Compound & Space group & Case & Method & Remark & Net magnetic moment [μB/atom] & experiment \\
\hline
2H-BaMnO$_{3}$ & No. 194 & - & GGA-PBEsol & not the ground state & 0.60 & - \\
Cs$_{2}$MnSe$_{2}$ (cesium manganese selenide) & No. 72 & fixed Cs$_{2}$MnTe$_{2}$ cell & WC & - & 1.00 & - \\
Pd-V-Cr-Bi compound Pd$_{3}$VCrBi$_{4}$ & No. 194 & - & GGA-PBE & - & 0.00 & - \\
Cu$_{2}$CoSnSe$_{4}$ (copper cobalt tin selenide) & No. 42 & - & WC & - & 0.00 & - \\
rhombohedral CrBr$_{3}$ & - & (0001) biaxial strain, ε = -1% & rev-vdW-DF2 & - & 0.75 & unstrained CrBr3 (BiI3 type, R-3): saturation moment per atom = 0.75 μB (saturation magnetization, easy axis c) \\
Mn-Ni-Sn compound Mn$_{2}$NiSn & No. 40 & - & GGA-PBE & - & 1.19 & Mn2NiSn (alloy, Fm-3m): saturation moment per atom = 0.7 μB (3 K, SQUID M(H) extrapolated from 7 T to zero field) \\
antiperovskite Fe$_{3}$PdN & - & - & GGA-PBE & - & 1.60 & - \\
Ru$_{3}$Si (ruthenium silicide) & No. 225 & - & WC & - & 0.42 & - \\
Li$_{3}$Ni$_{4}$NbO$_{8}$ (lithium nickel niobium oxide) & No. 12 & ferromagnetic (110) planes stacked antiferromagnetically & GGA-PBE & doubtful & 0.00 & - \\
CrVO4-type FePO$_{4}$ & - & ferromagnetic & LDA+U & - & 0.83 & - \\
PbVGe$_{2}$ (lead vanadium germanide) & No. 156 & - & GGA-PBE & doubtful & 0.20 & - \\
Mn-Fe-Pd compound MnFePd$_{6}$ & No. 123 & fixed MnFeNi$_{6}$ cell & GGA-PBEsol & - & 0.98 & - \\